DFT results

According to SCAN, PdSe2 (Pbca, #61) (remark: doubtful: it includes the strain energy of another functional's geometry) has a heat of formation of -0.26 eV per atom.
According to r2SCAN, ordered InP0.8As0.2 (R3m, #160) (+2.25% shear strain between [0001] and [1-100]) has a harmonic average of the effective mass of holes over crystal directions of 0.150 m_0, an E_strain of 1.124 meV/atom and a shear stress of 0.623 GPa.
According to PBE, NaTiNBr (R3m, #160) (+2% biaxial strain in the (11-20) plane, other dimensions held) has a magnetic moment of 0.24 Bohr magnetons per atom.
At the PET-MAD-S 1.6 (machine-learned potential) level, ordered Ta0.75Nb0.25C (R-3m, #166) shows a lowest zone-center optical phonon frequency (negative if imaginary) of 75.23 1/cm.
At the PET-MAD-S 1.6 (machine-learned potential) level, Zn7S4Se3 (R3m, #160) (R3m order with 29% unlike pairs) shows a bulk elastic modulus of 68 GPa.
At the PET-OMat-S+D3(BJ) (machine-learned potential) level, In2TeSe (R3m) shows a Hill shear modulus of 12.85 GPa, an aggregate Young's modulus Y (VRH) of 33.16 GPa, an elastic stiffness constant C11 of 55.46 GPa, an elastic stiffness constant C12 of 19.84 GPa, an elastic stiffness constant C13 of 14.36 GPa and an elastic stiffness constant C33 of 36.19 GPa.
At the CHGNet 0.3.0 (machine-learned potential) level, SrBaHf2O6 (P4/mmm, #123) (+1.6% biaxial strain in the (110) plane, other dimensions held) (remark: without LO-TO splitting) shows a highest phonon wavenumber at q = 0 (without LO–TO splitting) of 641 1/cm.
At the PBE level, ordered Ga0.5Al0.5P (R3m, #160) (remark: without LO-TO splitting) shows a highest phonon wavenumber at q = 0 (without LO–TO splitting) of 426 1/cm.
According to r²SCAN+rVV10, NbMo3S8 (Imm2, #44) (-2.4% uniaxial strain along [100]) (remark: doubtful) has a DOS within ~0.4 eV of EF of 0.231 states/eV per atom.
At the r2SCAN level, In2O (Pn-3m, #224) (at 2 GPa) shows a DOS within ~0.2 eV of EF of 0.432 states/eV per atom.
According to PET-OMat-S (machine-learned potential), Cs2AuMnCl6 (P-3m1, #164) (at 8 GPa) has an atomic volume of 23.0 Å3/atom.
At the PBEsol level, TaNbN (Cm, #8) (+0.8% biaxial strain in the (001) plane) shows a DOS within ~0.2 eV of EF of 0.379 states/eV per atom, an E_strain of 2.094 meV/atom and an average of the two in-plane principal stresses (tension taken as positive) of 3.427 GPa.
According to PBE, Hf4CoCu (C2/m, #12) (+1.5% uniaxial strain along [010]) has a unit-cell edge length a of 11.18 Å, a b of 3.228 Å, a cell parameter along the c axis of 6.377 Å, a crystallographic density Dx of 12.61 g/cm³, an average nearest-neighbour interatomic distance of 2.785 Å and a d_min(Cu–first shell) of 2.814 Å.
At the r2SCAN level, α-MoB2 shows an atomic volume of 8.8 Å3/atom. As measured, it has a volume of 8.27 Å³/atom (diffraction).
According to rigid-ion Morse (force field), cubic BaTiO3 (remark: without LO-TO splitting) has a highest phonon wavenumber at q = 0 (without LO–TO splitting) of 644 1/cm. In the lab, BaTiO3 (tetragonal perovskite, P4mm) shows a highest zone-centre phonon of 520 cm⁻¹ (powder, 300 K, Raman spectroscopy).
According to PBEsol, LaInN2 (P4/mmm) has a DOS within ~0.2 eV of EF of 0.342 states/eV per atom and a Fermi velocity averaged over the Fermi surface of 3.031 10⁵ m/s.
According to PBEsol, inverse perovskite Ca3PbO (+1% uniaxial strain along [110]) has an E_strain of 0.723 meV/atom and a uniaxial stress σ (positive in tension) of 1.099 GPa.
According to LDA, NbRuSb (F-43m) (on the lattice of NbCoSb) (remark: without LO-TO splitting) has a highest phonon wavenumber at q = 0 (without LO–TO splitting) of 298 1/cm.
At the PBE level, ordered Mg0.5Zn0.5O (Cmmm, #65) (+0.8% biaxial strain in the (001) plane) shows an atomic volume of 12.9 Å3/atom.
According to LAK, PtNiCu2 (C2/m, #12) (remark: doubtful: it includes the strain energy of another functional's geometry) has a heat of formation of -0.07 eV per atom.
At the PBEsol level, Pb2TiZrO6 (P4/mmm, #123) shows an effective mass of electrons of 0.26 m_0.
At the PBEsol level, HfV3Si8 (Amm2, #38) (+1.5% uniaxial strain along [001]) shows a unit-cell edge length a of 7.095 Å, a b of 3.464 Å, a cell parameter along the c axis of 13.32 Å, a crystallographic density Dx of 5.643 g/cm³, an average nearest-neighbour interatomic distance of 2.459 Å and a d_min(Hf–first shell) of 2.635 Å.
According to PBE+D3(BJ), Mo3ReS8 (P-6m2) (-1.5% biaxial strain in the (0001) plane) has an atomic volume of 16.8 Å3/atom.
At the MACE-MPA-0 (machine-learned potential) level, YScO3 (Pmm2, #25) shows an atomic volume of 14.4 Å3/atom.